Formula	Space group	Case	Method	Remark	Result	observed
Se2Br	C2/m	-	PBEsol+D3	-	calculated lowest direct bandgap 0.845 eV	-
Cs2SnCl2I2	I4/mmm	-	TASK	-	calculated lowest direct bandgap 2.477 eV	optical gap 2.62 eV
Cd2Mg2SSe3	P3m1	-	DFT (LDA)	-	calculated lowest direct bandgap 1.026 eV	-
InGa3AlN5	R3m	(0001) in-plane biaxial strain of +1.6%	HISS	-	calculated lowest direct bandgap 2.849 eV; strain-induced change in total energy 8.177 meV per atom; average of the two in-plane principal stresses (tension taken as positive) 6.809 GPa	-
Cs2SrF4	I4/mmm	(001) in-plane biaxial strain of -1%	hybrid DFT (HSE06)	-	calculated lowest direct bandgap 7.710 eV; strain-induced change in total energy 1.048 meV per atom; average of the two in-plane principal stresses (tension taken as positive) -0.701 GPa	-
PtSnSeS2	C2/m	-2.25% biaxial strain in the (010) plane	DFT (LDA)	doubtful: the step to a band edge, which was taken from another method's bands, may not hold here	calculated lowest direct bandgap 1.014 eV	-
TaIrSi	F-43m	(001) in-plane biaxial strain of -2.25%	DFT (r2SCAN)	-	calculated lowest direct bandgap 1.499 eV	-
Rb2YScS4	P-3m1	-	hybrid DFT (HSE06)	-	calculated lowest direct bandgap 3.726 eV	-
RbC2O2	C2/m	-	DFT (LDA)	doubtful: it relaxed to a cell whose proportions differ from the given one's by over 8%	calculated lowest direct bandgap 2.726 eV	-
Ge3Si7	R3m	(0001) in-plane biaxial strain of +0.75%	r2SCAN-L	-	calculated lowest direct bandgap 1.201 eV	-
SrCuH3	Cmc21	at 5 GPa	mBJ	-	calculated lowest direct bandgap 2.071 eV	-
Cd6SSeTe4	P3m1	-	MN15	-	calculated lowest direct bandgap 2.010 eV	-